[DFT (PBEsol)] CsLuCl₄ (R-3m): shear modulus (Hill average) = 8.46 GPa, Young's modulus (Hill average) = 23.11 GPa, elastic constant C11 = 38.71 GPa, elastic constant C12 = 31.67 GPa, elastic constant C13 = 20.19 GPa
[DFT (PBE)] LaTiO₂S (P4/mmm), at 8 GPa: change in volume = -5.370 %
[r²SCAN+D4] Bi₂OSCl₂ (P-4m2), on the lattice of Bi2OSBr2: computed smallest direct gap = 2.064 eV
[AM05] θ-Al₂O₃ (C2/m), +3% shear strain between [010] and [100]: hole mass (harmonic mean over directions) = 3.810 m_e, energy relative to the unstrained cell = 3.063 meV/atom, shear stress = 3.446 GPa
[DFT (PBEsol)] KCrO₂ (C2/m) (remark: doubtful): hole mass (harmonic mean over directions) = 2.959 m_e
[DFT-LDA] WP (P-6m2): density of states within about 0.2 eV of the Fermi level = 0.368 states/eV per atom, mean Fermi velocity = 6.996 10⁵ m/s
[GW (G0W0 from PBEsol)] CdZnSSe (Pmm2): computed band gap = 1.55 eV; vs experimental value: Cd0.5Zn0.5S0.5Se0.5 (wurtzite, P63mc): band gap 2.43 eV (film, 300 K, optical transmission)
[MACE-MPA-0+D3(BJ) (machine-learned potential)] YLuAl₂O₆ (P-3m1), +1.6% biaxial strain in the (10-10) plane: volume = 11.7 Å³/atom
[PBE+D3(BJ)] Li₂TeO₃ (C2/c), -3.6% biaxial strain in the (001) plane: mean electron effective mass = 1.27 m_e
[DFT-LDA] LiGaO₂ (P4/mmm): volume = 8.0 Å³/atom; vs experimental value: LiGaO2 (Pna21): volume 10.75 Å³/atom (diffraction)
[r2SCAN meta-GGA] PrBi2O4Cl (P4/mmm) (remark: doubtful: the cells may be in different spin or electronic states, so their differences needn't come from the stated change): net magnetic moment = 0.24 μB/atom
[rev-vdW-DF2] Pt10Zn3Sn3 (Amm2): computed band gap = 0.00 eV
[DFT (PBEsol)] SiGe (R3m), -2% biaxial strain in the (11-20) plane: energy relative to the unstrained cell = 10.23 meV/atom, mean in-plane stress, positive in tension = -3.840 GPa
[DFT-LDA] HfGeSi₄N₈ (R3m), -1% biaxial strain in the (10-10) plane: lattice constant c = 13.92 Å, density = 6.171 g/cm³, mean distance to the nearest neighbour = 1.842 Å, shortest distance from Hf to its first shell of neighbours = 2.044 Å, longest distance from Hf to its first shell of neighbours = 2.090 Å, strain normal to the (10-10) plane = 0.581 %
[r2SCAN meta-GGA] CaV₂O₅ (Pmmn): net magnetic moment = 0.00 μB/atom
[DFT (PBEsol)] Sr₂RuNbO₆ (I4/m): volume = 12.4 Å³/atom
[DFT-LDA] PtNi3GeSi3 (Pm): density of states within about 0.2 eV of the Fermi level = 0.315 states/eV per atom
[AM05] KNbO3 (Pm-3m), +0.75% biaxial strain in the (001) plane: computed band gap = 1.48 eV
[MACE-MPA-0+D3(BJ) (machine-learned potential)] clinopyroxene CaMgSi₂O₆, -2% biaxial strain in the (001) plane: energy relative to the unstrained cell = 7.137 meV/atom, mean in-plane stress, positive in tension = -5.422 GPa
[PBE+D3(BJ)] NbSn₂S₆ (P-3m1): density of states within about 0.2 eV of the Fermi level = 0.267 states/eV per atom
[DFT (PBE)] YSc₃Al₂N₆ (Cm), -0.5% uniaxial strain along [001]: energy relative to the unstrained cell = 0.198 meV/atom, uniaxial stress, positive in tension = -1.006 GPa, hole mass (harmonic mean over directions) = 0.496 m_e
[MACE-MPA-0 (machine-learned potential)] SnGe (P6₃mc): energy relative to the R3m structure = -61.81 meV/atom
[DFT (PBE)] Ga₂AlSb₃ (Imm2), +2% uniaxial strain along [100]: lowest optical phonon at the zone centre (negative if imaginary) = 54.00 cm⁻¹
[HSE06 hybrid DFT] TiSiO4 (Cmmm), on the lattice of SnSiO4: computed smallest direct gap = 2.601 eV